{"compound": "tetragonal Pt₃Ag", "space_group": "I4/mmm", "method": "HISS", "volume [Å³ per atom]": 15.5, "lab value": "Pt3Ag (Pm-3m): volume 14.83 Å³/atom (diffraction)"}
{"compound": "tetragonal MgHfGa₆", "space_group": "P4/mmm", "method": "DFT-PBEsol", "volume [Å³ per atom]": 16.9}
{"compound": "orthorhombic CuInSSe", "space_group": "I2₁2₁2₁", "system": "-2.25% [001] uniaxial strain", "method": "DFT (r2SCAN)", "volume [Å³ per atom]": 22.7}
{"compound": "tetragonal Hf₈Ga₂SiGe", "space_group": "P422", "method": "DFT (r2SCAN)", "volume [Å³ per atom]": 19.2}
{"compound": "triclinic MgZn₃Si₄As₈", "space_group": "P1", "method": "r2SCAN+rVV10", "volume [Å³ per atom]": 21.8}
{"compound": "Cd2ZnHgTe4", "space_group": "Pm", "method": "DFT (r2SCAN)", "volume [Å³ per atom]": 33.6}
{"compound": "InN", "space_group": "F-43m", "method": "DFT-PBEsol", "volume [Å³ per atom]": 15.5, "lab value": "InN (P63mc): volume 15.39 Å³/atom (diffraction)"}
{"compound": "hexagonal LaNi₃Cu₂", "space_group": "P6/mmm", "method": "DFT (r2SCAN)", "volume [Å³ per atom]": 14.4}
{"compound": "rhombohedral BaSrSTe", "space_group": "R3m", "method": "DFT-PBEsol", "volume [Å³ per atom]": 33.7}
{"compound": "rhombohedral yttrium oxide chloride", "method": "optPBE-vdW", "volume [Å³ per atom]": 19.8, "lab value": "YOCl (P4/nmm): volume 16.75 Å³/atom (diffraction)"}
{"compound": "Pb2Cl5F", "space_group": "I4mm", "method": "PET-MAD-S 1.6 (machine-learned potential)", "volume [Å³ per atom]": 35.5}
{"compound": "TaPtAl", "space_group": "Imma", "method": "hybrid DFT (HSE06)", "volume [Å³ per atom]": 15.5}
{"compound": "orthorhombic barium dioxide (BaO₂)", "space_group": "Cmcm", "method": "PBE0-1/3", "remark": "doubtful: the cell may not be fully relaxed", "volume [Å³ per atom]": 20.3, "lab value": "BaO2 (I4/mmm): volume 16.52 Å³/atom (diffraction)"}
{"compound": "CaZrN2", "space_group": "R-3m", "method": "PET-OMAD-S (machine-learned potential)", "volume [Å³ per atom]": 13.0}
{"compound": "Co3Si", "space_group": "Pm-3m", "system": "+0.75% biaxial strain in the (111) plane", "method": "DFT-PBEsol", "volume [Å³ per atom]": 10.3}
{"compound": "orthorhombic Ge₈SiC", "space_group": "Imm2", "system": "biaxial ε_∥ = -1.2%, (001) plane", "method": "vdW-DF-C09", "volume [Å³ per atom]": 20.5}